Simulation summary

When MgOSrTe in P63mc, No. 186 is calculated with HISS, the calculated smallest direct gap is 3.488 eV, the hole eff. mass (directional harmonic avg.) is 0.461 m0, the shear modulus (VRH average) is 25.77 GPa, the isotropic Young's modulus in the Voigt–Reuss–Hill (VRH) scheme is 65.78 GPa, the elastic stiffness coefficient c11 is 85.12 GPa and the elastic stiffness coefficient c12 is 36.49 GPa.
We ran PBEsol on Sc3NiAl5 in P-62m and found that its calculated electronic band gap is 0.0 eV.
When MoPt in Pmma (-2.4% biaxial strain in the (010) plane) is calculated with SevenNet-l3i5 (machine-learned potential), the cell volume per atom is 15 Å³/atom.
In experiments on NaS (R-3m), the volume is 26.23 Å³/atom (diffraction). When NaS in P-1, No. 2 is calculated with r2SCAN, the cell volume per atom is 24 Å³/atom.
In experiments on O3SnSr (Pnma), the volume is 13.13 Å³/atom (diffraction). When O3SnSr in C2/m, No. 12 is calculated with r2SCAN, the cell volume per atom is 15 Å³/atom.
When HfI6Ru in P-31m, No. 162 is calculated with SCAN (remark: doubtful), the hole eff. mass (directional harmonic avg.) is 1.348 m0.
When AgClSeSr in P4/nmm, No. 129 is calculated with PET-OMAD-S (machine-learned potential), the elastic stiffness coefficient c44 is 21.14 GPa, the Hill-averaged Poisson ratio is 0.312, the speed of sound (longitudinal, polycrystalline) is 3.526 km/s, the isotropic aggregate V_S is 1.845 km/s and the Θ_D (elastic) is 215.7 K.
When NbSi6TaZr in P2, No. 3 is calculated with SCAN, the DOS within ~0.2 eV of E_F is 0.209 states/eV per atom.
We ran PBEsol on CaMg3 in P63/mmc, No. 194 and found that its incompressibility is 31 GPa.
When unstrained TaC (rock salt, Fm-3m) is measured, the electron–phonon coupling constant is 0.65 (powder, by McMillan's formula, specific heat and Tc with McMillan formula). When rock-salt TaC in Fm-3m (+4.5% uniaxial strain along [110]) is calculated with r2SCAN (remark: doubtful), the dimensionless electron–phonon coupling λ_el-ph is 1.219 and the electronic mean free path ℓ at room temperature is 2.956 nm.
When Al2Cu3PdZr2 in P3m1, No. 156 is calculated with r2SCAN, the bulk resistivity at room temperature is 29 micro-ohm cm.
When ZrTaRu2 in P4/mmm is calculated with PET-OMat-S (machine-learned potential), the elastic stiffness coefficient c44 is 59.66 GPa, the Hill-averaged Poisson ratio is 0.371, the speed of sound (longitudinal, polycrystalline) is 4.800 km/s, the isotropic aggregate V_S is 2.176 km/s and the Θ_D (elastic) is 285.4 K.
We ran SevenNet-l3i5 (machine-learned potential) on CaLaPdZn2 in Imm2 (remark: without LO-TO splitting) and found that its top zone-centre optical mode is 214 cm^-1.
Experiment gives TeZn (P63mc) a band gap of 2.3 eV (nanostructure, micro-photoluminescence of single nanowires at room temperature). We ran r²SCAN0 on wurtzite TeZn (uniaxial strain ∥ [11-20]: +1.5%) and found that its calculated electronic band gap is 3.2 eV.
When CoCuPt in Imm2, No. 44 is calculated with HSE06 (remark: without LO-TO splitting), the top zone-centre optical mode is 225 cm^-1.
We ran HSE06 on NbIrSn in F-43m (-0.8% biaxial strain in the (001) plane) and found that its calculated electronic band gap is 1.3 eV.
We ran PBEsol on AuGaHf4 in I422, No. 97 (remark: doubtful) and found that its bulk resistivity at room temperature is 101 micro-ohm cm.
We ran Stillinger-Weber (force field) on Zn6S3Se2Te in P3m1 (+1.5% biaxial strain in the (0001) plane) and found that its strain energy is 5.417 meV atom⁻¹ and its average in-plane stress (tensile positive) is 2.543 GPa.
When MgNb2O6 (Pbcn) is measured, the formation enthalpy is -2.966 eV/atom (powder, DSC heat of reaction of MgO with Nb2O5). When MgNb2O6 in C2/m, No. 12 is calculated with MACE-MPA-0 (machine-learned potential), the formation energy per atom is -2.8 eV per atom.
When unstrained ZrTe (P-6m2) is measured, the volume is 23.68 Å³/atom (diffraction). We ran LDA on ZrTe in P4/nmm (+2.4% biaxial strain in the (001) plane) and found that its cell volume per atom is 24 Å³/atom.
When Cd4Mg2SSeTe4 in Cm, No. 8 is calculated with PBEsol, the hole eff. mass (directional harmonic avg.) is 0.214 m0, the shear modulus (VRH average) is 14.33 GPa, the isotropic Young's modulus in the Voigt–Reuss–Hill (VRH) scheme is 38.64 GPa, the highest phonon frequency at q = 0 for the cell used in the calculation is 266.5 cm^-1, the ΔH_mix relative to MgCd2STe2 (P3m1) and MgCd2SeTe2 (P3m1) is -0.794 meV atom⁻¹ and the Hill-averaged Poisson ratio is 0.348.
We ran r2SCAN on ordered Ba0.5Sr0.5Au2 in P6/mmm, No. 191 and found that its DOS within ~0.2 eV of E_F is 0.306 states/eV per atom, its direction-averaged Drude plasma frequency is 4.468 eV, its in-plane Drude plasma frequency is 5.006 eV, its ħω_p,c is 3.125 eV, its product of resistivity and electron mean free path, averaged over directions is 21.78 10⁻¹⁶ Ω m² and its ρ_0λ within the basal plane is 17.63 10⁻¹⁶ Ω m².
We ran LDA on Ag2CdO4 in I41/a and found that its cell volume per atom is 12 Å³/atom.
We ran r²SCAN+D3(BJ) on MgS4Tl2 in R-3m, No. 166 and found that its cell volume per atom is 25 Å³/atom.
When CCaN2 in R-3m, No. 166 is calculated with PBEsol, the calculated electronic band gap is 3.5 eV.
We ran r2SCAN on BrHSTl2 in P21/m, No. 11 (uniaxial strain ∥ [100]: -2%) and found that its calculated electronic band gap is 2.1 eV.
When Sc3Se2SF3 in R32 is calculated with PBEsol, the calculated smallest direct gap is 0.969 eV.
We ran r2SCAN on CuGeZn in F-43m, No. 216 (fixed AuZnGe cell) and found that its lowest optical phonon frequency at Γ (imaginary shown as negative) is 79.78 cm^-1, its dimensionless electron–phonon coupling λ_el-ph is 0.937 and its electronic mean free path ℓ at room temperature is 5.342 nm.
When ordered AlP0.25As0.5Sb0.25 in I-42m, No. 121 (uniaxial strain ∥ [100]: +2%) is calculated with r2SCAN, the lowest optical phonon frequency at Γ (imaginary shown as negative) is 98.04 cm^-1, the orientation-averaged phonon thermal conductivity at room temperature is 40.20 W/(m K), the κ_lat ⊥ c at room temperature is 41.25 W/(m K), the κ_L,c(300 K) is 38.11 W/(m K) and the directionally averaged lattice thermal conductivity at room temperature without isotope scattering is 40.79 W/(m K).
When MgSe2Sn in P-3m1, No. 164 is calculated with r2SCAN, the crystallographic density D_x is 5.131 g/cc, the nearest-neighbor distance averaged over all atoms is 2.841 Å, the a is 4.027 Å, the cell length c is 6.934 Å and the ⟨d_NN⟩ (Sn site, 6-fold coordination) is 3.034 Å.
We ran PBEsol on CdMgSe2Te4Zn4 in C222, No. 21 (shear strain of +2.4% between the [100] and [010] directions) and found that its lowest optical phonon frequency at Γ (imaginary shown as negative) is 40.11 cm^-1.
When ordered Sn0.25Ge0.625Si0.125 in P3m1, No. 156 (uniaxial strain ∥ [0001]: +3%) is calculated with GFN1-xTB (tight binding), the cell volume per atom is 26 Å³/atom.